Formula	Space group	System	expt.	Theory	Remark	Atomic volume [Å³/atom]
Ag₆SnGe	Pmm2, orthorhombic	-	-	DFT (PBE)	-	19
L10 TiGa	P4/mmm, tetragonal	-	-	DFT (PBE)	-	16
rock salt VC	-	at 20 gigapascals	VC (Fm-3m) at ambient pressure: volume 9.14 Å³/atom (diffraction)	DFT-LDA	-	8
In₂NSb	P3m1, trigonal	-	-	PET-OMAD-S (machine-learned potential)	doubtful: it relaxed to a cell whose proportions differ from the given one's by over 8%	22
SiGe5N8	Pm	+0.5% biaxial strain in the (001) plane	-	DFT-LDA	-	12
BaSrTi₂O₆	Amm2, orthorhombic	under uniaxial strain of -1.5% in the [001] direction	-	PET-OMAD-S+D3(BJ) (machine-learned potential)	doubtful	12
RbAlO₂	Pna2₁, orthorhombic	-	RbAlO2 (Fd-3m): volume 15.47 Å³/atom (diffraction)	DFT (PBE)	-	16
Pb3Ge13	P3m1	-	-	DFT (PBE)	-	27
Zn₄HfSnO₈	P2/m, monoclinic	-	-	DFT (PBE)	-	12
vacancy-ordered double perovskite Cs₂SnCl₆	-	-	volume 30.77 Å³/atom (diffraction)	DFT (PBEsol)	-	31
HfW₂CN₂	P3m1, trigonal	at 2 gigapascals	-	DFT (PBEsol)	-	13
wurtzite CdS	P63mc	-0.8% biaxial strain in the (0001) plane	unstrained CdS (P63mc): volume 25.12 Å³/atom (diffraction)	DFT-LDA	-	24
Li₂BiSbS₄	Pmma, orthorhombic	at 0.5 gigapascals	-	PET-OMAD-S (machine-learned potential)	-	20
BaPbTeSe	R3m, rhombohedral	under uniaxial strain of -0.5% in the [0001] direction	-	PET-OMAD-S (machine-learned potential)	-	35
Co3NiSi4	R3	-0.75% biaxial strain in the (0001) plane	-	CHGNet 0.3.0 (machine-learned potential)	-	11
Ti	P6/mmm, hexagonal	-	Ti (P63/mmc): volume 17.66 Å³/atom (diffraction)	rev-vdW-DF2	-	17
Pt₅Pd₃Si₈	Pm, monoclinic	at 4.5 gigapascals	-	PET-OMat-S (machine-learned potential)	-	15
BaMnAu2	P4/mmm	-	-	SevenNet-0 (machine-learned potential)	-	25
TaAs	I4₁md, tetragonal	-	-	DFT (PBE)	-	18
HfZrC2	R-3m	-1.5% biaxial strain in the (0001) plane	-	PET-OMAD-S (machine-learned potential)	-	12
WMoC	I-4m2, tetragonal	under uniaxial strain of -0.8% in the [110] direction	-	DFT (PBEsol)	-	12
K2NiF4-type Sr₂ZrO₄	-	ε_biax = +0.8% in the (001) plane	-	DFT (PBE)	-	16
MnFe₂PtNi₁₂	R-3m, rhombohedral	-	-	PET-OMat-S (machine-learned potential)	-	11
Cd₄MgSe₅	I-4m2, tetragonal	-	-	PET-MAD-S 1.6 (machine-learned potential)	-	28
TiTaN₂	P-6m2, hexagonal	at 2 gigapascals	-	PET-MAD-S 1.6 (machine-learned potential)	-	10
HfNb₅N₆	P-6m2, hexagonal	under uniaxial strain of -1.2% in the [11-20] direction	-	MACE-MPA-0 (machine-learned potential)	-	11
face-centered cubic Pd	-	-	volume 14.75 Å³/atom (diffraction)	PW91	-	15
SbNbO₄	Cmmm, orthorhombic	at 8 gigapascals	SbNbO4 (Pna21) at ambient pressure: volume 13.47 Å³/atom (diffraction)	DFT (PBE)	-	13
InGaSe2	R3m	-	-	MACE-MPA-0+D3(BJ) (machine-learned potential)	-	28
ReNiSb	F-43m, cubic	-	-	DFT (PBEsol)	-	16
Cs₂TaNbO₆	P4/mmm, tetragonal	-	-	RPBE	-	14
rock salt VN	Fm-3m, cubic	-	volume 8.77 Å³/atom (diffraction)	r2SCAN meta-GGA	-	9